{"compound": "TaTl3S4", "space_group": "I-43m, No. 217", "method": "SCAN", "V/N [Å³ per atom]": 28.6, "experiment": "volume 28.20 Å³/atom (diffraction)"}
{"compound": "chalcopyrite MgSiP2", "space_group": "I-42d", "system": "on the r2SCAN structure", "method": "B3LYP", "calculated smallest direct band-gap energy Eg,dir [eV]": 2.64, "experiment": "band gap 2.03 eV (chalcopyrite, 298 K, pseudodirect, E perpendicular to c, photoconductivity)"}
{"compound": "pyrite-type nickel diselenide", "space_group": "Pa-3, No. 205", "method": "HSE06+D3", "remark": "D3 may have made this false", "Ni spin magnetic moment ms [Bohr magnetons]": 1.43}
{"compound": "B2 ZrCo", "space_group": "Pm-3m", "method": "vdW-DF3-opt2", "enthalpy of formation [eV/atom]": -0.32, "experiment": "formation enthalpy -71.6 kJ/mol (298 K, direct synthesis calorimetry)"}
{"compound": "dicalcium cuprate", "space_group": "Immm, No. 71", "method": "optB86b-vdW", "enthalpy of formation [eV/atom]": -2.38}
{"compound": "monoclinic Cu2GeS3", "space_group": "Cc", "method": "DFT-PBE", "bulk elastic modulus [GPa]": 72}
{"compound": "cubic chromium(III) nitride", "method": "MS2", "enthalpy of formation [eV/atom]": -0.83, "experiment": "formation enthalpy -29.8 kcal/mol (298 K)"}
{"compound": "cubic CaZrO3", "space_group": "Pm-3m", "method": "vdW-DF2", "enthalpy of formation [eV/atom]": -3.50, "experiment": "CaZrO3 (Pnma): formation enthalpy -1776 kJ/mol, or -3.682 eV/atom (powder, 298.15 K, hydrofluoric acid solution calorimetry)"}
{"compound": "sodium trihydrogen selenite", "space_group": "P21/c, No. 14", "method": "LAK", "V/N [Å³ per atom]": 11.9}
{"compound": "terbium tetraboride", "space_group": "P4/mbm, No. 127", "method": "r²SCANh", "enthalpy of formation [eV/atom]": -0.68}
{"compound": "perovskite holmium orthocobaltite", "method": "r²SCAN+U", "cell parameter a [Å]": 5.403, "unit cell dimension b [Å]": 7.334, "cell parameter along the c axis [Å]": 5.105, "experiment": "a = 5.416, b = 7.375, c = 5.144 Å (diffraction, on the paper's own axes)"}
{"compound": "chalcopyrite zinc silicon diarsenide", "method": "DFT (LDA)", "electronic contribution to the dielectric constant": 12.9, "experiment": "electronic permittivity 10.308 (in the basal plane)"}
{"compound": "PtTe", "space_group": "R-3m, No. 166", "method": "BEEF-vdW", "cell parameter a [Å]": 4.044, "cell parameter along the c axis [Å]": 20.872, "experiment": "a = 3.961, c = 19.815 Å (ZrCl-type rhombohedral, 200 K, hexagonal setting, single crystal x-ray diffraction)"}
{"compound": "FeCo2Si", "space_group": "Fm-3m, No. 225", "method": "HSE06+D3", "cell parameter a [Å]": 5.548, "experiment": "a = 5.647 Å (L2_1 full-Heusler)"}
{"compound": "monoclinic WCaSr2O6", "method": "revPBE+D3", "V/N [Å³ per atom]": 13.9, "experiment": "volume 13.84 Å³/atom (293 K, diffraction)"}
{"compound": "alpha-sodium metathioantimonite", "method": "HSEsol", "V/N [Å³ per atom]": 23.5, "experiment": "NaSbS2 (P-1): volume 23.95 Å³/atom (diffraction)"}
{"compound": "zirconium triselenide", "space_group": "P21/m, No. 11", "method": "DFT-PBE", "electronic contribution to the dielectric constant": 9.38}
{"compound": "chalcopyrite zinc germanium diarsenide", "method": "DFT-PBE", "C33 [GPa]": 93.0, "C44 [GPa]": 48.3, "C66 [GPa]": 47.3}
{"compound": "rhombohedral bismuth(III) iodide", "space_group": "R-3, No. 148", "method": "B3LYP", "remark": "it relaxed far from the starting structure", "cell parameter a [Å]": 7.993, "cell parameter along the c axis [Å]": 34.708, "experiment": "a = 7.5, c = 20.68 Å (BiI3 type)"}
{"compound": "CrSc3O6", "space_group": "R-3, No. 148", "method": "optB86b-vdW", "net magnetic moment μ [μB/atom]": 0.30}
{"compound": "cyclohexasulfur (elemental sulfur)", "method": "DFT-PBE", "remark": "it relaxed far from the starting structure", "V/N [Å³ per atom]": 33.3, "experiment": "volume 23.56 Å³/atom (183 K, diffraction)"}
{"compound": "GaMnFe2", "space_group": "Fm-3m, No. 225", "method": "rVV10", "enthalpy of formation [eV/atom]": -0.06}
{"compound": "cubic gadolinium sesquioxide", "method": "DFT-PBE", "enthalpy of formation [eV/atom]": -3.46, "experiment": "formation enthalpy -433.9 kcal/mol (body-centred cubic, 298.15 K)"}
{"compound": "clinopyroxene calcium magnesium disilicate", "method": "HSEsol, Reuss's bound, as under hydrostatic pressure", "bulk elastic modulus [GPa]": 111, "experiment": "bulk modulus 113 GPa (diopside)"}
{"compound": "diberyllium carbide", "space_group": "Fm-3m, No. 225", "method": "revPBE+D3", "calculated smallest direct band-gap energy Eg,dir [eV]": 4.30}
{"compound": "C16 NiZr2", "method": "BEEF-vdW", "C33 [GPa]": 156, "C44 [GPa]": 22.7, "C66 [GPa]": 7.7, "experiment": "C33 144.8 GPa (single crystal, 293 K), C44 24 GPa (CuAl2 (C16) type), C66 9.66 GPa (single crystal, 293 K)"}
{"compound": "zincblende indium monoantimonide", "method": "r²SCAN+D3", "cell parameter a [Å]": 6.522, "experiment": "a = 6.479 Å (298 K)"}
{"compound": "α-scandium", "method": "DFT-r2SCAN", "P-wave velocity [km/s]": 5.97, "transverse sound velocity [km/s]": 3.52, "θ_Debye [K]": 397, "experiment": "longitudinal speed of sound 5.57 km/s (polycrystal, transducer transit time), transverse speed of sound 3.07 km/s (polycrystal, transducer transit time), Debye temperature 360 K (compiled low-temperature limit)"}
{"compound": "B2 IrLu", "method": "PET-OMATPES (a learned potential that was trained on r²SCAN), at its own relaxed structure and not DFT's", "V/N [Å³ per atom]": 18.4, "experiment": "volume 18.50 Å³/atom (diffraction)"}
{"compound": "pyrophanite (MnTiO3)", "space_group": "R-3", "method": "LAK", "cell parameter a [Å]": 5.159, "cell parameter along the c axis [Å]": 14.367, "experiment": "a = 5.155, c = 14.18 Å (pyrophanite, ilmenite type, 298 K, X-ray diffraction)"}
{"compound": "diaspore (AlO(OH))", "space_group": "Pnma", "method": "revPBE+D3", "bulk elastic modulus [GPa]": 153, "experiment": "bulk modulus 145.3 GPa (ultrasonics by Haussühl)"}
{"compound": "AlNb4C3 MAX phase", "method": "BLYP", "bulk elastic modulus [GPa]": 196}